{"compound": "WVSi₄", "space_group": "P4/mmm", "method": "PET-OMAD-S (machine-learned potential)", "incompressibility [GPa]": 194}
{"compound": "PtS", "space_group": "P42/mmc", "method": "PBEsol", "incompressibility [GPa]": 150}
{"compound": "C", "space_group": "Fd-3m", "system": "at 6 GPa", "experiment": "C (diamond, Fd-3m) at ambient pressure: bulk modulus = 442 GPa (isothermal)", "method": "PBEsol", "incompressibility [GPa]": 472}
{"compound": "fergusonite LaNbO4", "space_group": "C2/c", "system": "at 4 GPa", "experiment": "LaNbO4 (C2/c): bulk modulus = 111 GPa (high-pressure study to 3.3 GPa)", "method": "PBEsol", "incompressibility [GPa]": 153}
{"compound": "RbAg₃Cl₄", "space_group": "Pm-3m", "method": "LDA", "incompressibility [GPa]": 49}
{"compound": "Al₄As₃Sb", "space_group": "P3m1", "method": "PBEsol", "incompressibility [GPa]": 66}
{"compound": "rock-salt lithium chloride", "space_group": "Fm-3m", "system": "at p = 2.5 GPa", "experiment": "LiCl (Fm-3m) at ambient pressure: bulk modulus = 31.9 GPa (piston volume)", "method": "PET-OMAD-S (machine-learned potential)", "incompressibility [GPa]": 43}
{"compound": "rock-salt MgSe", "space_group": "Fm-3m", "system": "+3.6% shear strain between [110] and [001]", "experiment": "MgSe (Fm-3m): bulk modulus = 62.8 GPa (powder, energy-dispersive X-ray diffraction under pressure)", "method": "PBEsol", "incompressibility [GPa]": 65}
{"compound": "NbCu2Ir", "space_group": "P4/mmm", "method": "PBEsol", "incompressibility [GPa]": 217}
{"compound": "PdRuGe", "space_group": "F-43m", "method": "r²SCAN", "incompressibility [GPa]": 188}
{"compound": "Ti₂RuAl", "space_group": "P4/mmm", "method": "PBEsol", "incompressibility [GPa]": 161}
{"compound": "Ru2RhAg", "space_group": "P3m1", "method": "r²SCAN", "incompressibility [GPa]": 225}